Computed values

[LDA] AgCu2Ti (No. 216): formation energy = 0.03 eV/atom
[r2SCAN] YCrO3 (No. 62) (remark: not the ground state): largest atomic spin magnetic moment = 2.414 μB [experimental value: ordered moment 2.96 μB (for Cr, 4.2 K)]
[r2SCAN] KSrCO3F (No. 187), +1.5% uniaxial strain along [0001]: calculated smallest direct gap = 4.678 eV [experimental value: unstrained KSrCO3F (P-6m2): optical gap 6.36 eV (single crystal, UV transmission cut-off wavelength)]
[r2SCAN] Hf2ZrC3 (No. 139): formation energy = -1.11 eV/atom
[PBE] YNiAl4 (No. 63): formation energy = -0.56 eV/atom [experimental value: formation enthalpy -327 kJ/mol (high-temperature direct synthesis calorimetry)]
[PBE] RuSi2 (No. 225): electronic DOS in a window of about ±0.2 eV centered on the Fermi energy = 0.759 states/eV per atom, avg. Fermi velocity vF = 5.616 10⁵ m/s
[PBE+D3(BJ)] AgAlOSe (No. 25): cell volume per atom = 23.8 Å³ per atom
[PBE] LiTaO3 (No. 127): formation energy = -2.64 eV/atom [experimental value: LiTaO3 (hexagonal, R3c): formation enthalpy -1419.2 kJ/mol (298 K)]